Computed values

orthorhombic TaScLi2 (Pmm2, orthorhombic), +0.75% uniaxial strain along [100] | vdW-DF2 | mean magnitude of the group velocity on the Fermi surface: 2.838 10⁵ m/s | ΔE vs. the undeformed cell: 0.354 meV atom⁻¹ | tension-positive uniaxial stress: 0.626 GPa
ordered In0.5Ga0.5Te, nanosheet | PBEsol (remark: doubtful) | E_vac − E_VBM: 5.29 eV
Al3As2Sb (I-4m2), +1.5% uniaxial strain along [001] | AM05 (remark: doubtful) | electron effective mass: 0.12 mₑ
MgTe3 (P-421m) | PBEsol (remark: doubtful) | mean clamped-ion dielectric constant: 19.91 | long-wavelength index of refraction (isotropic average): 4.462
tetragonal Ni2MnSb (P4/mmm, tetragonal), P4/mmm order with 67% unlike pairs | PBEsol (remark: doubtful: it includes the strain energy of another functional's geometry) | configurational energy (Fm-3m ordering taken as zero): 43.35 meV atom⁻¹
Al | PBE | mean atomic volume: 16.5 Å^3/atom [experiment: volume = 16.41 Å³/atom (diffraction)]
tetragonal ZnMg2N2 (I4/mmm, tetragonal) | PBEsol | calculated lowest direct bandgap: 0.450 eV
trigonal Cd2HgS2Se (P3m1, trigonal) | PBEsol | C44: 13.72 GPa
Pb2HfTiO6 (P4mm) | PBEsol | mean atomic volume: 13.4 Å^3/atom
rhombohedral ordered CdS0.375Se0.625 (R3m, rhombohedral) | PBEsol | mean atomic volume: 26.9 Å^3/atom
beta-AlLi (Fd-3m, cubic) | LDA | lowest q = 0 optical phonon frequency ν_opt (minus sign if imaginary): 287.1 cm^-1
Zn7S4Se3 (R3m) | Stillinger-Weber (force field) | mean atomic volume: 21.1 Å^3/atom
K2YV5O15 (Cmmm) | PBE+U | formation energy from the elements: -2.47 eV atom⁻¹
hexagonal Al2CuInO4 (P-6m2, hexagonal) | PBE | volumetric mass density: 5.488 g/cm³ | avg. NN distance r_NN: 1.962 Å | length of lattice vector a: 2.911 Å | length of lattice vector c: 12.22 Å | average of the 6 shortest interatomic distances from the Al site: 1.939 Å
rhombohedral ordered CdS0.25Se0.25Te0.5 (R3m, rhombohedral) | PET-OMat-S+D3(BJ) (machine-learned potential) | mean atomic volume: 30.6 Å^3/atom
orthorhombic ordered Zr0.5Ti0.5Si (Pmmm, orthorhombic) | PBE | formation energy from the elements: -0.51 eV atom⁻¹
orthorhombic PbMoCSn (Pmm2, orthorhombic) | LDA (remark: doubtful: it includes the strain energy of another functional's geometry) | formation energy from the elements: 0.78 eV atom⁻¹
rutile FeF2, +2% uniaxial strain along [100] | r2SCAN0 | calculated lowest direct bandgap: 4.867 eV | max. atomic spin moment m_s: 3.761 μB [experiment: unstrained FeF2 (rutile, P42/mnm): ordered moment = 4.05 μB (powder, for Fe, neutron diffraction)]
hexagonal MnPdSi (P-62m, hexagonal), on the lattice of NbMnSi | PBEsol | electronic DOS in a window of about ±0.2 eV centered on the Fermi energy: 0.653 states/eV per atom | near-E_F spin polarization: -46.50 % | max. atomic spin moment m_s: 2.573 μB
orthorhombic NiY3O6 (Cmc21, orthorhombic) | PBE+U | length of lattice vector a: 8.882 Å | b: 11.14 Å | length of lattice vector c: 5.426 Å
O3-CoLiO2, at 10 GPa | PBE | calculated lowest direct bandgap: 1.252 eV
tetragonal Al8Cu2NiTi (P422, tetragonal) | SevenNet-0 (machine-learned potential) (remark: doubtful: it relaxed to a cell whose proportions differ from the given one's by over 8%) | formation energy from the elements: -0.24 eV atom⁻¹
InGaSSe, sheet, -1% uniaxial strain along a shortest lattice vector | PBEsol+D3(BJ) (remark: doubtful) | E_vac − E_CBM: 4.23 eV
trigonal ordered InTe0.25Se0.25S0.5 (P3m1, trigonal), -3% biaxial strain in the (0001) plane | HSE03 | calculated lowest direct bandgap: 0.594 eV
TiTaN2 (I41/amd) | PBE | incompressibility: 305 GPa
HfZrTi2O8 (Pm), +4.5% shear strain between [100] and [010] | PBE (remark: doubtful) | harmonic mean of the directional hole effective masses: 5.518 mₑ
wurtzite InAs (P63mc) | GFN1-xTB (tight binding) | C44: 11.04 GPa | ν_VRH: 0.382 | Vickers hardness H_V from an empirical formula: 2.064 GPa | longitudinal wave velocity of the polycrystalline aggregate: 3.571 km/s | polycrystalline transverse sound velocity: 1.562 km/s | θ_D^el: 172.7 K [experiment: InAs (F-43m): Poisson's ratio = 0.282 (isotropic average of measured elastic constants), Knoop hardness = 3.8 GPa, longitudinal speed of sound = 4.28 km/s, transverse speed of sound = 2.35 km/s; InAs (sphalerite, F-43m): Debye temperature = 249 K]
Ge2S3Se, sheet, on the lattice of Sn2S3Se | rSCAN (remark: doubtful) | E_vac − E_VBM: 6.78 eV
ordered InSe0.5S0.5, nanosheet | HSE06 (remark: doubtful) | E_vac − E_VBM: 6.81 eV
tetragonal ZnCuS2 (P-4m2, tetragonal) | PET-OMat-S (machine-learned potential) | modulus of rigidity (Hill average): 20.11 GPa | polycrystalline Young's modulus (Hill): 55.37 GPa | C11: 108.0 GPa | C12: 46.89 GPa | C13: 67.98 GPa | C33: 90.09 GPa
trigonal Co9WTaTi (P3m1, trigonal), -1.2% uniaxial strain along [0001] | r2SCAN | length of lattice vector a: 5.058 Å | length of lattice vector c: 6.105 Å | volumetric mass density: 11.58 g/cm³ | avg. NN distance r_NN: 2.489 Å | shortest Co–neighbor distance in the first coordination shell: 2.482 Å | maximum distance from Co to its first-shell neighbors: 2.550 Å
MgZn2O3 (Cm) | rigid-ion Morse (force field) | mean atomic volume: 11.8 Å^3/atom